V2Nb4C3 in P-3m1 was studied in hybrid DFT (HSE06), where its volume equals 12.8 Å³/atom. rhombohedral MgSeTe3Zn3 in R3m was studied in DFT (r2SCAN), where its volume equals 28.1 Å³/atom. hexagonal Gd2In in P63/mmc was studied in SevenNet-l3i5 (machine-learned potential), where its volume equals 29.3 Å³/atom. As measured, it has a volume of 28.57 Å³/atom (diffraction). Within r2SCAN+D3(BJ), trigonal Hf2S6Ti in P-3m1 is found to have a volume of 21.3 Å³/atom. orthorhombic AgBa6Pt in Amm2 was studied in DFT-PBEsol, where its volume equals 43.5 Å³/atom. Within revTPSS, ZrSc2Al9 in P-3m1 is found to have a volume of 16.9 Å³/atom. Within DFT (LDA), tetragonal ordered GaP0.25As0.75 in P-4m2 is found to have a volume of 21.3 Å³/atom. Within N12, trigonal Al2As3B in P3m1 (uniaxial strain ∥ [0001]: -0.5%) is found to have a volume of 19.3 Å³/atom.